First-principles data

Compound; Symmetry; observed; Theory; Volume [Å³/atom]
MgGeSb2; P3m1; -; r²SCAN; 32
cementite (Fe3C); Pnma; volume 9.71 Å³/atom (diffraction); r²SCAN+rVV10; 10